{"formula": "InNaTe2", "sg": "I-42d", "case": "temperature: 300", "xc": "Boltzmann equation in PET-MAD, on a structure that the potential relaxed and DFT didn't", "wave-like tunneling fraction of κL at 300 K from the Boltzmann transport equation with a machine learning potential [%]": 16.03, "4ph share of the total scattering rate of heat-carrying phonons at 300 K (phonon BTE with an ML potential) [%]": 25.5, "phonon mean free path at 50% cumulative lattice thermal conductivity at 300 K (BTE, machine-learning potential) [nm]": 8.9, "κph(300 K) along a from Boltzmann transport with a machine-learned force field [W/(m K)]": 0.76, "κ_lat along the b axis at 300 K from the phonon Boltzmann equation with a machine-learned potential [W/(m K)]": 0.76, "κL along c at 300 K (MLIP-BTE) [W/(m K)]": 0.58}
{"formula": "ordered In0.25Ga0.75N", "sg": "P63mc", "case": "temperature: 300", "xc": "Boltzmann equation in PET-MAD, on a structure that the potential relaxed and DFT didn't", "wave-like tunneling fraction of κL at 300 K from the Boltzmann transport equation with a machine learning potential [%]": 0.00, "4ph share of the total scattering rate of heat-carrying phonons at 300 K (phonon BTE with an ML potential) [%]": 5.0, "phonon mean free path at 50% cumulative lattice thermal conductivity at 300 K (BTE, machine-learning potential) [nm]": 437.2, "κph(300 K) along a from Boltzmann transport with a machine-learned force field [W/(m K)]": 75.05, "κ_lat along the b axis at 300 K from the phonon Boltzmann equation with a machine-learned potential [W/(m K)]": 75.05, "κL along c at 300 K (MLIP-BTE) [W/(m K)]": 86.65, "experimental value": "In0.25Ga0.75N (alloy, P63mc): thermal conductivity 2.8 W/(m K) (film, 608 nm, 295 K, time-domain thermoreflectance)"}
{"formula": "ScCu3Se3", "sg": "P-31m", "case": "temperature: 300", "xc": "Boltzmann equation in PET-MAD, on a structure that the potential relaxed and DFT didn't", "wave-like tunneling fraction of κL at 300 K from the Boltzmann transport equation with a machine learning potential [%]": 18.83, "4ph share of the total scattering rate of heat-carrying phonons at 300 K (phonon BTE with an ML potential) [%]": 17.7, "phonon mean free path at 50% cumulative lattice thermal conductivity at 300 K (BTE, machine-learning potential) [nm]": 25.4, "κph(300 K) along a from Boltzmann transport with a machine-learned force field [W/(m K)]": 1.16, "κ_lat along the b axis at 300 K from the phonon Boltzmann equation with a machine-learned potential [W/(m K)]": 1.16, "κL along c at 300 K (MLIP-BTE) [W/(m K)]": 1.60}
{"formula": "CuAlO2", "sg": "P63/mmc", "case": "temperature: 300, grain: 20", "xc": "Boltzmann equation in PET-MAD, on a structure that the potential relaxed and DFT didn't", "wave-like tunneling fraction of κL at 300 K from the Boltzmann transport equation with a machine learning potential [%]": 0.54, "4ph share of the total scattering rate of heat-carrying phonons at 300 K (phonon BTE with an ML potential) [%]": 5.9, "phonon mean free path at 50% cumulative lattice thermal conductivity at 300 K (BTE, machine-learning potential) [nm]": 97.2, "κph(300 K) along a from Boltzmann transport with a machine-learned force field [W/(m K)]": 54.64, "κ_lat along the b axis at 300 K from the phonon Boltzmann equation with a machine-learned potential [W/(m K)]": 54.64, "κL along c at 300 K (MLIP-BTE) [W/(m K)]": 74.66, "experimental value": "CuAlO2 (delafossite, R-3m): thermal conductivity 3.5 W/(m K) (298 K, bulk material), thermal conductivity 3.5 W/(m K) (298 K)"}
{"formula": "AlZnON", "sg": "R3m", "case": "temperature: 300, grain: 20", "xc": "Boltzmann equation in PET-MAD, on a structure that the potential relaxed and DFT didn't", "wave-like tunneling fraction of κL at 300 K from the Boltzmann transport equation with a machine learning potential [%]": 0.63, "4ph share of the total scattering rate of heat-carrying phonons at 300 K (phonon BTE with an ML potential) [%]": 5.1, "phonon mean free path at 50% cumulative lattice thermal conductivity at 300 K (BTE, machine-learning potential) [nm]": 102.7, "κph(300 K) along a from Boltzmann transport with a machine-learned force field [W/(m K)]": 59.84, "κ_lat along the b axis at 300 K from the phonon Boltzmann equation with a machine-learned potential [W/(m K)]": 59.84, "κL along c at 300 K (MLIP-BTE) [W/(m K)]": 48.65}
{"formula": "Bi2MgCs4", "sg": "P21/c", "case": "temperature: 300", "xc": "Boltzmann equation in PET-MAD, on a structure that the potential relaxed and DFT didn't", "wave-like tunneling fraction of κL at 300 K from the Boltzmann transport equation with a machine learning potential [%]": 29.12, "4ph share of the total scattering rate of heat-carrying phonons at 300 K (phonon BTE with an ML potential) [%]": 20.1, "phonon mean free path at 50% cumulative lattice thermal conductivity at 300 K (BTE, machine-learning potential) [nm]": 9.2, "κph(300 K) along a from Boltzmann transport with a machine-learned force field [W/(m K)]": 0.25, "κ_lat along the b axis at 300 K from the phonon Boltzmann equation with a machine-learned potential [W/(m K)]": 0.30, "κL along c at 300 K (MLIP-BTE) [W/(m K)]": 0.27}
{"formula": "MoZn3N4", "sg": "P-43m", "case": "temperature: 300", "xc": "Boltzmann equation in PET-MAD, on a structure that the potential relaxed and DFT didn't", "wave-like tunneling fraction of κL at 300 K from the Boltzmann transport equation with a machine learning potential [%]": 0.99, "4ph share of the total scattering rate of heat-carrying phonons at 300 K (phonon BTE with an ML potential) [%]": 7.5, "phonon mean free path at 50% cumulative lattice thermal conductivity at 300 K (BTE, machine-learning potential) [nm]": 217.3, "κph(300 K) along a from Boltzmann transport with a machine-learned force field [W/(m K)]": 45.22, "κ_lat along the b axis at 300 K from the phonon Boltzmann equation with a machine-learned potential [W/(m K)]": 45.22, "κL along c at 300 K (MLIP-BTE) [W/(m K)]": 45.22}
{"formula": "WTa2EuS6", "sg": "Amm2", "case": "temperature: 300", "xc": "Boltzmann equation in PET-OMat, on a structure that the potential relaxed and DFT didn't", "wave-like tunneling fraction of κL at 300 K from the Boltzmann transport equation with a machine learning potential [%]": 1.47, "4ph share of the total scattering rate of heat-carrying phonons at 300 K (phonon BTE with an ML potential) [%]": 8.9, "phonon mean free path at 50% cumulative lattice thermal conductivity at 300 K (BTE, machine-learning potential) [nm]": 33.8, "κph(300 K) along a from Boltzmann transport with a machine-learned force field [W/(m K)]": 1.90, "κ_lat along the b axis at 300 K from the phonon Boltzmann equation with a machine-learned potential [W/(m K)]": 7.48, "κL along c at 300 K (MLIP-BTE) [W/(m K)]": 9.12}
{"formula": "CuBe2BS4", "sg": "I-42m", "case": "temperature: 300", "xc": "Boltzmann equation in PET-MAD, on a structure that the potential relaxed and DFT didn't", "wave-like tunneling fraction of κL at 300 K from the Boltzmann transport equation with a machine learning potential [%]": 1.13, "4ph share of the total scattering rate of heat-carrying phonons at 300 K (phonon BTE with an ML potential) [%]": 9.3, "phonon mean free path at 50% cumulative lattice thermal conductivity at 300 K (BTE, machine-learning potential) [nm]": 170.5, "κph(300 K) along a from Boltzmann transport with a machine-learned force field [W/(m K)]": 18.24, "κ_lat along the b axis at 300 K from the phonon Boltzmann equation with a machine-learned potential [W/(m K)]": 18.24, "κL along c at 300 K (MLIP-BTE) [W/(m K)]": 18.41}
{"formula": "NbTaCu6Te4Se4", "sg": "F-43m", "case": "temperature: 300", "xc": "Boltzmann equation in PET-MAD, on a structure that the potential relaxed and DFT didn't", "wave-like tunneling fraction of κL at 300 K from the Boltzmann transport equation with a machine learning potential [%]": 2.63, "4ph share of the total scattering rate of heat-carrying phonons at 300 K (phonon BTE with an ML potential) [%]": 10.7, "phonon mean free path at 50% cumulative lattice thermal conductivity at 300 K (BTE, machine-learning potential) [nm]": 110.9, "κph(300 K) along a from Boltzmann transport with a machine-learned force field [W/(m K)]": 4.18, "κ_lat along the b axis at 300 K from the phonon Boltzmann equation with a machine-learned potential [W/(m K)]": 4.18, "κL along c at 300 K (MLIP-BTE) [W/(m K)]": 4.18}
{"formula": "Zn2NI", "sg": "Pbca", "case": "temperature: 300", "xc": "Boltzmann equation in PET-MAD, on a structure that the potential relaxed and DFT didn't", "wave-like tunneling fraction of κL at 300 K from the Boltzmann transport equation with a machine learning potential [%]": 33.33, "4ph share of the total scattering rate of heat-carrying phonons at 300 K (phonon BTE with an ML potential) [%]": 18.1, "phonon mean free path at 50% cumulative lattice thermal conductivity at 300 K (BTE, machine-learning potential) [nm]": 6.8, "κph(300 K) along a from Boltzmann transport with a machine-learned force field [W/(m K)]": 1.47, "κ_lat along the b axis at 300 K from the phonon Boltzmann equation with a machine-learned potential [W/(m K)]": 1.22, "κL along c at 300 K (MLIP-BTE) [W/(m K)]": 1.18}
{"formula": "TiGeO4", "sg": "Cmmm", "case": "temperature: 300", "xc": "Boltzmann equation in PET-MAD, on a structure that the potential relaxed and DFT didn't", "wave-like tunneling fraction of κL at 300 K from the Boltzmann transport equation with a machine learning potential [%]": 2.94, "4ph share of the total scattering rate of heat-carrying phonons at 300 K (phonon BTE with an ML potential) [%]": 7.7, "phonon mean free path at 50% cumulative lattice thermal conductivity at 300 K (BTE, machine-learning potential) [nm]": 20.5, "κph(300 K) along a from Boltzmann transport with a machine-learned force field [W/(m K)]": 15.45, "κ_lat along the b axis at 300 K from the phonon Boltzmann equation with a machine-learned potential [W/(m K)]": 12.76, "κL along c at 300 K (MLIP-BTE) [W/(m K)]": 24.88}
{"formula": "B4AsP3", "sg": "I-42m", "case": "temperature: 300", "xc": "Boltzmann equation in PET-MAD, on a structure that the potential relaxed and DFT didn't", "wave-like tunneling fraction of κL at 300 K from the Boltzmann transport equation with a machine learning potential [%]": 0.05, "4ph share of the total scattering rate of heat-carrying phonons at 300 K (phonon BTE with an ML potential) [%]": 2.9, "phonon mean free path at 50% cumulative lattice thermal conductivity at 300 K (BTE, machine-learning potential) [nm]": 808.1, "κph(300 K) along a from Boltzmann transport with a machine-learned force field [W/(m K)]": 283.09, "κ_lat along the b axis at 300 K from the phonon Boltzmann equation with a machine-learned potential [W/(m K)]": 283.09, "κL along c at 300 K (MLIP-BTE) [W/(m K)]": 264.78}
{"formula": "MoAlO3", "sg": "R3c", "case": "temperature: 300, grain: 20", "xc": "Boltzmann equation in PET-OMat, on a structure that the potential relaxed and DFT didn't", "wave-like tunneling fraction of κL at 300 K from the Boltzmann transport equation with a machine learning potential [%]": 2.91, "4ph share of the total scattering rate of heat-carrying phonons at 300 K (phonon BTE with an ML potential) [%]": 5.3, "phonon mean free path at 50% cumulative lattice thermal conductivity at 300 K (BTE, machine-learning potential) [nm]": 50.8, "κph(300 K) along a from Boltzmann transport with a machine-learned force field [W/(m K)]": 12.08, "κ_lat along the b axis at 300 K from the phonon Boltzmann equation with a machine-learned potential [W/(m K)]": 12.08, "κL along c at 300 K (MLIP-BTE) [W/(m K)]": 12.62}
{"formula": "W2TiTl2Se6", "sg": "P-62m", "case": "temperature: 300", "xc": "Boltzmann equation in PET-MAD, on a structure that the potential relaxed and DFT didn't", "wave-like tunneling fraction of κL at 300 K from the Boltzmann transport equation with a machine learning potential [%]": 3.85, "4ph share of the total scattering rate of heat-carrying phonons at 300 K (phonon BTE with an ML potential) [%]": 11.5, "phonon mean free path at 50% cumulative lattice thermal conductivity at 300 K (BTE, machine-learning potential) [nm]": 12.8, "κph(300 K) along a from Boltzmann transport with a machine-learned force field [W/(m K)]": 2.88, "κ_lat along the b axis at 300 K from the phonon Boltzmann equation with a machine-learned potential [W/(m K)]": 2.88, "κL along c at 300 K (MLIP-BTE) [W/(m K)]": 0.31}
{"formula": "V2CaO6", "sg": "Pbcn", "case": "temperature: 300", "xc": "Boltzmann equation in PET-MAD, on a structure that the potential relaxed and DFT didn't", "wave-like tunneling fraction of κL at 300 K from the Boltzmann transport equation with a machine learning potential [%]": 34.81, "4ph share of the total scattering rate of heat-carrying phonons at 300 K (phonon BTE with an ML potential) [%]": 28.6, "phonon mean free path at 50% cumulative lattice thermal conductivity at 300 K (BTE, machine-learning potential) [nm]": 2.4, "κph(300 K) along a from Boltzmann transport with a machine-learned force field [W/(m K)]": 0.84, "κ_lat along the b axis at 300 K from the phonon Boltzmann equation with a machine-learned potential [W/(m K)]": 0.93, "κL along c at 300 K (MLIP-BTE) [W/(m K)]": 2.78}